crystal, symmetry, system, theory, remark, result, experiment
CoNi2Cu3, Cm, -, EAM (force field), without LO-TO splitting, top optical phonon 261 cm⁻¹, -
ordered W0.5Mo0.5N, No. 164, -, PET-OMat-S (machine-learned potential), -, elastic constant C44 280.4 GPa; Poisson's ratio (Hill average) 0.240; longitudinal speed of sound in a polycrystal 7.156 km/s; transverse speed of sound in a polycrystal 4.185 km/s; elastic Debye temperature 638.7 K, -
L12 Al3Sc, No. 221, -, PBE, -, lattice constant a 4.107 Å; density 3.019 g/cm³; mean distance to the nearest neighbour 2.904 Å, "a = 4.103 Å (L12 ordered cubic, 300 K), density = 3.032 g/cm³ (X-ray density)"
H4KN2Tl, No. 6, -, LDA, -, mean electron mass 0.48 electron masses, -
BrLiO4, -, "atomically thin sheet, constrained to the LiO4I lattice", PBEsol, -, calculated band gap 3.37 eV, -
Bi7Br3, No. 12, P = 3 GPa, revPBE, doubtful, density of states at the Fermi level 0.509 states/eV per atom, -
YFe5, P6/mmm, -2% biaxial strain in the (0001) plane, PBEsol, -, strain normal to the (0001) plane 1.264 %, -
Sb2Ga3N3As2, R3m, -, rev-vdW-DF2, -, volume 17.0 Å³ per atom, -
ordered Sn0.25Si0.75, No. 115, -, PBE, -, volume 23.9 Å³ per atom, -
TlGaSSe, P-6m2, -, PBE+D3(BJ), -, volume 25.9 Å³ per atom, -
SiZr, No. 225, -, PW91, without LO-TO splitting, top optical phonon 350 cm⁻¹, -
TiGa3N4, Pm-3m, -, GFN1-xTB (tight binding), -, bulk modulus 118 GPa, -